Formula	Symmetry	Case	Method	Result	lab value
ZnSiO3	Ibam	+1.5% uniaxial strain along [100]	GGA-PBEsol	lattice parameter a 9.494 Å; b 10.78 Å; lattice parameter c 5.485 Å; ρ_calc 3.347 g/cm3; ⟨dNN⟩ 1.690 Å; minimum distance from Si to its nearest neighbors 1.627 Å	unstrained ZnSiO3 (amorphous): density = 3.86 g/cm³ (glass)
Ga2AlInS6	No. 8	-1.5% uniaxial strain parallel to [010]	GGA-PBEsol	lattice parameter a 15.83 Å; b 3.623 Å; lattice parameter c 7.060 Å; ρ_calc 3.966 g/cm3; ⟨dNN⟩ 2.313 Å; minimum distance from Al to its nearest neighbors 2.364 Å	-
Al2Sc3YN6	No. 8	-1.5% uniaxial strain parallel to [001]	GGA-PBE	lattice parameter a 13.49 Å; b 3.231 Å; lattice parameter c 6.477 Å; ρ_calc 4.382 g/cm3; ⟨dNN⟩ 2.069 Å; minimum distance from Sc to its nearest neighbors 2.050 Å	-
ordered Hf0.5Zr0.5N	No. 187	-	GGA-PBEsol	lattice parameter a 3.082 Å; lattice parameter c 5.774 Å; ρ_calc 10.41 g/cm3; ⟨dNN⟩ 2.281 Å	-
cubic LaCoO3	Pm-3m	at 2.5 GPa	r²SCAN	lattice parameter a 3.798 Å; ρ_calc 7.454 g/cm3; ⟨dNN⟩ 2.056 Å; minimum distance from Co to its nearest neighbors 1.899 Å; maximum distance from Co to its first-shell neighbors 1.899 Å; volume change -1.199 %	LaCoO3 (Pm-3m) at ambient pressure: a = 3.82 Å (diffraction); LaCoO3 (R-3c) at ambient pressure: density = 7280 kg/m³ (298 K, theoretical density from lattice constants)
Nb2Pd3Se8	No. 55	biaxially strained by +2% in the (001) plane	r²SCAN	lattice parameter a 11.23 Å; b 15.69 Å; lattice parameter c 3.581 Å; ρ_calc 5.981 g/cm3; ⟨dNN⟩ 2.482 Å; minimum distance from Se to its nearest neighbors 2.452 Å	-
BaPd2CTe	P4mm	-1% biaxial strain in the (001) plane	GGA-PBEsol	lattice parameter a 3.872 Å; lattice parameter c 6.813 Å; ρ_calc 7.961 g/cm3; ⟨dNN⟩ 2.497 Å; minimum distance from Pd to its nearest neighbors 2.141 Å; maximum distance from Pd to its first-shell neighbors 2.141 Å	-
Tl3NiTm8	No. 186	-	GGA-PBE	lattice parameter a 10.27 Å; lattice parameter c 6.942 Å	-
PdS2	No. 61	-2% uniaxial strain parallel to [001]	PBE+D3(BJ)	lattice parameter a 5.542 Å; b 5.600 Å; lattice parameter c 6.938 Å; ρ_calc 5.261 g/cm3; maximum distance from S to its first-shell neighbors 2.351 Å	PdS2 (Pbca): a = 5.46, b = 5.541, c = 7.531 Å (powder, on the paper's own axes); unstrained PdS2 (orthorhombic, Pbca): density = 4.71 g/cm³
BiHgO2	No. 99	4 GPa	GGA-PBE	lattice parameter a 3.954 Å; lattice parameter c 4.433 Å; ρ_calc 10.58 g/cm3; ⟨dNN⟩ 2.284 Å; minimum distance from Hg to its nearest neighbors 2.403 Å; maximum distance from Hg to its first-shell neighbors 2.403 Å	-
ScGa3O6	Cm	+1% biaxial strain in the (001) plane	GGA-PBEsol	lattice parameter a 12.66 Å; b 3.140 Å; lattice parameter c 5.852 Å; ρ_calc 5.135 g/cm3; ⟨dNN⟩ 1.883 Å; minimum distance from O to its nearest neighbors 1.835 Å	-
stannite-type SnZnCu2Se4	-	-	GGA-PBE	lattice parameter a 5.766 Å; lattice parameter c 11.54 Å; ρ_calc 5.430 g/cm3; ⟨dNN⟩ 2.467 Å	a = 5.692 Å (polycrystal, powder X-ray diffraction), density = 5.67 g/cm³ (stannite, 298 K)